First-principles data

We ran r²SCAN+rVV10 on a (100) slab of tetragonal LaMnAs in P4/nmm, no. 129 (d_slab = 6.0 Å) and found that its DOS near EF (about ±0.2 eV) is 0.727 states/eV per atom, its DOS spin polarization near EF is -25.11 % and its maximum site-projected spin moment is 2.718 μ_B. When rhombohedral Li₂SbAsO₆ in R3, no. 146 is calculated with DFT-r2SCAN, the E_form is -1.83 eV atom⁻¹. We ran DFT-PBE on the (110) surface of L10 NiPt in P4/mmm (7.7 Å film) and found that its mean nearest-neighbor separation is 2.592 Å, its slab thickness d between the centres of the outermost atoms is 5.699 Å and its shortest nearest-neighbor distance is 2.579 Å. We ran DFT-PBEsol on a Se dopant on a P site (Se(P)) (next to 3 Al and 1 Ga) in hexagonal Ga₂AlP₃ in P6₃mc, no. 186 (on 1 of 18 sublattice sites) and found that its a is 3.855 Å, its length of lattice vector c is 19.02 Å, its average distance from the impurity site to the 4 nearest atoms is 2.517 Å and its change in average atomic volume is 0.924 %. We ran LAK on a (11-20) film of NaBiS2 (about 8 Å thick ({110} on the underlying cubic axes), with Y for the outermost Bi) and found that its electron affinity (EA) is 2.15 eV. We ran DFT-r2SCAN on a neutral vacant Si site (Va(Si)) (site 2 of 2) in monoclinic Si₂GeN₄ in P2₁/m, no. 11 (supercell size: 28 atoms) and found that its M_tot per cell is 4 μ_B. We ran PBE+D3(BJ) on a Cl dopant on a S site (Cl(S)) (next to 2 Sn and 1 Ta) in monoclinic TaSnS₂Se₂ in Pm, no. 6 (on 1 of 8 sublattice sites) and found that its a is 5.824 Å, its lattice constant b is 3.613 Å, its length of lattice vector c is 6.685 Å, its average distance from the impurity site to the 3 nearest atoms is 2.770 Å and its change in average atomic volume is 1.853 %. When a neutral vacant Ga site (Va(Ga)) (site 1 of 2) in tetragonal ordered In₀.₅Ga₀.₅Sb in P4̄m2, no. 115 (24-atom supercell, elemental reference states) is calculated with PET-OMat-S+D3(BJ) (machine-learned potential), the energy of formation is 1.96 eV. When trigonal Si₃GeSn₂ in P3m1, no. 156 is calculated with DFT-PBEsol, the E_form is 0.17 eV atom⁻¹. We ran SevenNet-l3i5 (machine-learned potential) on a (110) slab of tetragonal PbSnTe₂ in P4/mmm, no. 123 (d_slab = 6.4 Å) and found that its surface energy is 0.11 J/m^2. We ran DFT (LDA) on a neutral vacant Te site (Va(Te)) (site 3 of 4) in trigonal GeSc₄Te₇ in P3̄m1, no. 164 (supercell size: 36 atoms) (remark: doubtful: the moment doesn't fit the electron count, so bands are partly filled on this k-mesh) and found that its M_tot per cell is 0.616 μ_B and its maximum site-projected spin moment is 0.144 μ_B. Measurements on HoN (Fm-3m) find an ordered moment of 8.9 μB (rock salt, for Ho). When cubic HoN in Fm3̄m, no. 225 is calculated with DFT-PBE (remark: not the ground state), the DOS near EF (about ±0.4 eV) is 4.205 states/eV per atom, the DOS spin polarization near EF is -98.73 % and the maximum site-projected spin moment is 3.876 μ_B. We ran DFT-r2SCAN on a (112̄0) slab of AlB2-type YB₂ (d_slab = 6.5 Å) and found that its mean nearest-neighbor separation is 1.923 Å, its slab thickness d between the centres of the outermost atoms is 5.594 Å and its shortest nearest-neighbor distance is 1.573 Å. When BN (phase not stated) is measured, the formation enthalpy is -60.7 kcal/mol (powder, 298 K, combustion calorimetry). When hexagonal BN in P6̄m2, no. 187 is calculated with PET-MAD-S 1.6 (machine-learned potential) (remark: doubtful: it includes the strain energy of another functional's geometry), the E_form is -1.41 eV atom⁻¹. In the lab, KCl (Fm-3m) shows a mean surface energy of 0.11 J/m² (298 K). When the (110) surface of rock-salt KCl in Fm-3m (13.3 Å film) is calculated with WC (remark: doubtful: it includes the strain energy of another functional's geometry), the surface energy is 0.26 J/m^2. When a neutral S-on-Se antisite in Zn4S2SeTe in Pm (32-atom cell) is calculated with DFT-PBE, the mean radial displacement of the defect's first coordination shell (positive outward) is -0.090 Å and the largest displacement of a host atom is 0.095 Å. As measured, the (110) surface of ZnSe (F-43m) has an ionisation energy of 6.82 eV ((110) face). When a (110) slab of cubic ZnSe (d_slab = 6.0 Å) is calculated with DFT-PBEsol, the VBM depth below vacuum is 5.67 eV. We ran DFT-PBE on an isolated sheet of trigonal PtS₂ in P3̄m1, no. 164 (1 ML) and found that its electron affinity (EA) is 4.54 eV. When orthorhombic CrSBr in Pmmn, no. 59 is calculated with rev-vdW-DF2, the cell volume per atom is 22.0 Å³/atom. We ran LDA (VWN) on a (110) slab of tetragonal CdIn in P4/nmm, no. 129 (d_slab = 6.7 Å) and found that its theoretical energy gap is 0.00 eV. We ran LAK on a (112̄0) slab of rhombohedral ordered In₀.₂Ga₀.₈P in R3m, no. 160 (d_slab = 3.9 Å) (remark: doubtful: it includes the strain energy of another functional's geometry) and found that its surface energy is 0.63 J/m^2. We ran DFT-PBEsol on a (100) slab of D023 ZrAl₃ (d_slab = 10.0 Å) and found that its DOS near EF (about ±0.2 eV) is 0.424 states/eV per atom. When rhombohedral NaBiTiSnO₆ in R3, no. 146 is calculated with mBJ, the harmonic mean of the directional hole effective masses is 1.905 mₑ. When rhombohedral Zr₄O₄Te₃S in R3, no. 146 is calculated with MACE-MPA-0 (machine-learned potential), the shear modulus (VRH average) is 32.18 GPa, the modulus of elasticity (Hill average) is 88.65 GPa, the maximum phonon frequency at Γ (simulation cell) is 447.5 cm-1, the mixing energy relative to ZrOS and ZrOTe in the P213 structure is 23.47 meV/atom, the Poisson's ratio νH in the Hill approximation is 0.377 and the isotropic aggregate VP is 4.931 km/s.